Calculated properties

formula & symmetry & case & method & result & measured \\
\hline
triclinic C$_{4}$H$_{5}$N$_{3}$O$_{2}$ & #1 & under uniaxial strain of +1.5% in the [100] direction & HSE06+D3 & unit-cell edge length a 4.072 Å; unit-cell parameter b 5.686 Å; unit-cell edge length c 5.986 Å; density ρ 1.578 g cm⁻³; average nearest-neighbor distance 1.169 Å; minimum first-shell coordination distance d$_{min}$ of N 1.227 Å & C4H5N3O2 (P1): a = 3.898, b = 5.723, c = 6.267 Å (single crystal, 104.8 K, single-crystal X-ray diffraction, on the paper's own axes) \\
tetragonal Zr$_{2}$N$_{2}$O & #139 & - & PBEsol & unit-cell edge length a 3.992 Å; unit-cell edge length c 11.02 Å; density ρ 4.283 g cm⁻³; average nearest-neighbor distance 2.035 Å; minimum first-shell coordination distance d$_{min}$ of N 2.149 Å; maximum first-shell N–neighbour separation r$_{max}$ 2.149 Å & - \\
monoclinic C$_{10}$H$_{8}$N$_{2}$ & #14 & at 4.5 GPa & HSE06+D3 & unit-cell edge length a 3.513 Å; unit-cell parameter b 8.942 Å; unit-cell edge length c 10.67 Å; density ρ 1.547 g cm⁻³; average nearest-neighbor distance 1.158 Å; minimum first-shell coordination distance d$_{min}$ of N 1.167 Å & C10H8N2 (P21/c): a = 3.975, b = 9.263, c = 11.591 Å (100 K, diffraction, on the paper's own axes) \\
gamma-lead tetragermanate & - & under uniaxial strain of +1.2% in the [100] direction & r²SCAN & unit-cell edge length a 7.455 Å; unit-cell parameter b 11.46 Å; unit-cell edge length c 4.659 Å; density ρ 5.920 g cm⁻³; average nearest-neighbor distance 1.811 Å; minimum first-shell coordination distance d$_{min}$ of Ge 1.738 Å & PbGe4O9 (C2): a = 7.328, b = 11.447 Å (diffraction structure determination, on the paper's own axes); unstrained PbGe4O9 (otjisumeite): density 5.77 g/cm³ (single crystal, calculated from X-ray cell) \\
tetragonal Sr$_{4}$CaZn & #123 & - & r²SCAN & unit-cell edge length a 4.030 Å; unit-cell edge length c 16.45 Å; density ρ 2.834 g cm⁻³; average nearest-neighbor distance 3.715 Å & - \\
trigonal Cr$_{2}$BiTe$_{6}$ & #162 & (0001)-layered antiferromagnetic order & PBEsol & unit-cell edge length a 7.148 Å; unit-cell edge length c 5.567 Å; density ρ 7.271 g cm⁻³; average nearest-neighbor distance 2.741 Å & - \\
bixbyite manganese(III) oxide & #206 & - & PBEsol & unit-cell edge length a 9.375 Å; density ρ 5.091 g cm⁻³; average nearest-neighbor distance 1.914 Å & a = 9.429 Å (cubic), density 5.032 g/cm³ (bixbyite, Tl2O3 type, 298 K, X-ray density) \\
monoclinic Ba$_{2}$Sr$_{4}$N$_{3}$H$_{3}$ & #12 & (010) in-plane biaxial strain of +1.5% & HSE06 & unit-cell edge length a 6.644 Å; unit-cell parameter b 11.31 Å; unit-cell edge length c 6.772 Å; density ρ 4.374 g cm⁻³; average nearest-neighbor distance 2.640 Å; minimum first-shell coordination distance d$_{min}$ of N 2.550 Å & - \\
rhombohedral Ta$_{2}$W$_{3}$Mo$_{2}$ & #166 & - & r²SCAN & unit-cell edge length a 4.507 Å; unit-cell edge length c 19.46 Å; density ρ 16.09 g cm⁻³; average nearest-neighbor distance 2.744 Å & - \\
Pt3SSe5 & P31m & +1% uniaxial strain along [11-20] & r2SCAN+D3(BJ) & unit-cell edge length a 6.409 Å; unit-cell edge length c 5.181 Å; density ρ 9.062 g cm⁻³; average nearest-neighbor distance 2.467 Å; minimum first-shell coordination distance d$_{min}$ of S 2.414 Å; maximum first-shell S–neighbour separation r$_{max}$ 2.422 Å & - \\
SrMg2Co4Si4 & I-42m & at 5 GPa & r²SCAN & unit-cell edge length a 6.587 Å; unit-cell edge length c 7.500 Å; density ρ 4.943 g cm⁻³; average nearest-neighbor distance 2.346 Å; average of the 4 shortest interatomic distances from the Co site 2.253 Å & - \\
gamma-silicon nitride & #227 & (111) in-plane biaxial strain of -1.5% & HSE06 & unit-cell edge length a 7.640 Å; density ρ 4.180 g cm⁻³; average nearest-neighbor distance 1.780 Å; minimum first-shell coordination distance d$_{min}$ of Si 1.745 Å; maximum first-shell Si–neighbour separation r$_{max}$ 1.857 Å; strain perpendicular to the (111) plane 0.352 % & unstrained Si3N4 (γ (cubic spinel), Fd-3m): density 4.012 g/cm³ (polycrystal); unstrained Si3N4 (γ, Fd-3m): a = 7.8 Å (powder, X-ray diffraction) \\